Computed values

PBEsol run on Au4Cr in I4/m, No. 87, +0.5% uniaxial strain parallel to [100] finished: density of states within about 0.2 eV of the Fermi energy = 0.517 states/eV per atom, electron spin polarization in an energy window around EF = 30.84 %, maximum atom-resolved spin moment = 3.575 Bohr magnetons; vs observed: unstrained Au4Cr (Au4X structure, I4/m): ordered moment = 3.2 μB (for Cr, literature magnetic measurement)